Simulation summary

Task: estimate the B3PW91 result for WMoSe4 (P-6m2) (+2.25% biaxial strain in the (0001) plane).
Answer: theoretical energy band gap 1.6 eV
In the lab, Mo0.5W0.5Se2 (monolayer, P63/mmc) shows an optical gap of 1.65 eV (monolayer, 12 K, photoluminescence).

Q: What does MACE-MPA-0 (machine-learned potential) give for MgO6ReSr2 (Fm-3m, cubic) (sheared by +2.4% between the [001] and [110] axes)?
A: The E_strain is 1.583 meV/atom and the τ is 1.653 GPa.

Task: estimate the DFT-PBEsol result for a 2D sheet of S5SeW3 (+1.5% uniaxial strain along the shortest lattice vector) (remark: doubtful).
Answer: VBM depth below vacuum 5.5 eV

Q: What does optB88-vdW give for BiCaCdF (P4/nmm, tetragonal)?
A: The ΔH_f is -1.8 eV per atom.

Task: estimate the DFT-PBE result for Ge4S3Se5 (C2) (-2% biaxial strain in the (001) plane).
Answer: E_strain 3.420 meV/atom and average in-plane stress (σ_xx + σ_yy)/2 (tensile > 0) -1.005 GPa

Task: estimate the DFT-PBE result for GaSb (P63/mmc).
Answer: D(E) averaged from about 0.2 eV below to about 0.2 eV above E_F 0.609 states/eV per atom and average v_F 9.045 10⁵ m/s

Task: estimate the DFT-r2SCAN result for Cu2InO4Sc (C2/m, monoclinic) (+1.5% uniaxial strain parallel to [001]).
Answer: electron effective mass m* 0.54 mₑ

Q: What does MACE-MPA-0+D3(BJ) (machine-learned potential) give for anti-Ruddlesden-Popper Sr4Sb2O (I4/mmm) (remark: without LO-TO splitting)?
A: The highest optical phonon frequency at Γ is 282 cm-1.

Q: What does DFT-PBE give for HfLaNaO6Ti (F-43m, cubic)?
A: The atomic volume is 13 A^3/atom.

Q: What does SevenNet-0 (machine-learned potential) give for Co3GeIrSi3 (R3, rhombohedral) (+3% uniaxial strain parallel to [11-20])?
A: The E_strain is 4.607 meV/atom and the uniaxial stress σ (positive in tension) is 3.897 GPa.

Task: estimate the WC result for Y2ZrO5 (C2/c) (+2.25% biaxial strain in the (001) plane).
Answer: theoretical direct band gap 4.294 eV

Q: What does PBE+D4 give for Al2As2GaP (Imm2, orthorhombic)?
A: The reciprocal of the direction-averaged inverse hole effective mass is 0.216 mₑ.

Task: estimate the DFT-PBE result for BaOSeSr (P4/mmm, tetragonal) (at the lattice parameters of BaSrOS).
Answer: electron effective mass m* 0.37 mₑ

Task: estimate the revPBE result for Na2Zn (I4/mcm, tetragonal).
Answer: D(E) averaged from about 0.2 eV below to about 0.2 eV above E_F 0.415 states/eV per atom

Task: estimate the PET-OMat-S (machine-learned potential) result for AlTi (P-6m2, hexagonal) (ε_biax = +1% in the (0001) plane).
Answer: E_strain 2.021 meV/atom and average in-plane stress (σ_xx + σ_yy)/2 (tensile > 0) 1.828 GPa

Q: What does DFT-PBE give for Al3C3Mo4Sc2 (Cmcm, orthorhombic) (ε_biax = +0.8% in the (001) plane)?
A: The D(E) averaged from about 0.4 eV below to about 0.4 eV above E_F is 0.591 states/eV per atom, the E_strain is 1.361 meV/atom and the average in-plane stress (σ_xx + σ_yy)/2 (tensile > 0) is 2.172 GPa.

Task: estimate the DFT (LDA) result for CuIrTi2 (P21/m, monoclinic).
Answer: atomic volume 14 A^3/atom

Task: estimate the vdW-DF-C09 result for CdO (P3221, trigonal) (at the lattice parameters of HgO) (remark: doubtful).
Answer: D(E) averaged from about 0.4 eV below to about 0.4 eV above E_F 0.060 states/eV per atom

Q: What does DFT-PBEsol give for ordered In0.5Ga0.5N (P3m1, trigonal)?
A: The cell length a is 3.354 Å, the lattice constant c is 11.00 Å, the theoretical density is 6.586 g/cm^3, the mean distance to the closest neighbouring atom is 2.010 Å, the shortest Ga–neighbor distance in the first coordination shell is 1.924 Å and the largest Ga–ligand distance in the first coordination shell is 2.023 Å.

Q: What does PBE+U give for AgMn3O8Y (P3m1, trigonal)?
A: The maximum atom-resolved spin moment is 3.180 μ_B.

Task: estimate the PBE+D3(BJ) result for GaSe (Fm-3m).
Answer: theoretical density 6.089 g/cm^3, mean distance to the closest neighbouring atom 2.727 Å, cell length a 5.454 Å and d_min(Ga–any atom) 2.727 Å
In the lab, GaSe (hexagonal) shows a density of 5.03 g/cm³ (300 K).

Task: estimate the vdW-DF result for ordered GaSe0.75S0.25 (P3m1, trigonal).
Answer: theoretical energy band gap 1.0 eV

Task: estimate the DFT-r2SCAN result for Al3Cu3Ni2 (C2/m, monoclinic) (ε_biax = -1.5% in the (010) plane) (remark: doubtful).
Answer: lattice constant c 6.104 Å and largest Ni–ligand distance in the first coordination shell 2.832 Å

Task: estimate the PBE+U result for Ba2O6VY (Fm-3m, cubic).
Answer: magnetic moment 0.0 μB/atom

Task: estimate the HSE06@PBE result for Al2B3GaN6 (Amm2, orthorhombic) (at 4 GPa).
Answer: theoretical energy band gap 3.3 eV

Q: What does DFT-PBEsol give for As2CuGaK (P-4m2, tetragonal) (remark: doubtful)?
A: The D(E) averaged from about 0.2 eV below to about 0.2 eV above E_F is 0.190 states/eV per atom.

Q: What does DFT-PBEsol give for NbZr9 (P-6m2, hexagonal) (at 10 GPa)?
A: The D(E) averaged from about 0.2 eV below to about 0.2 eV above E_F is 1.188 states/eV per atom.

Q: What does WC give for Ba2FeO6Ti (P4/mmm, tetragonal) (at the lattice parameters of Sr2TiFeO6)?
A: The magnetic moment is 0.3 μB/atom.

Task: estimate the DFT-PBE result for Br2N2VY (R3m, rhombohedral) (at 1.5 GPa).
Answer: theoretical direct band gap 1.206 eV

Q: What does DFT-PBEsol give for Al3AsPSb (P3m1, trigonal)?
A: The atomic volume is 24 A^3/atom.

Q: What does LDA (VWN) give for ordered In0.5Al0.5Sb (P3m1, trigonal) (+1.5% uniaxial strain parallel to [11-20]) (remark: doubtful: the gap is so narrow that the bands may be crossed or inverted)?
A: The theoretical direct band gap is 0.091 eV.

Q: What does Stillinger-Weber (force field) give for Cd2HgS3 (P3m1, trigonal)?
A: The atomic volume is 25 A^3/atom.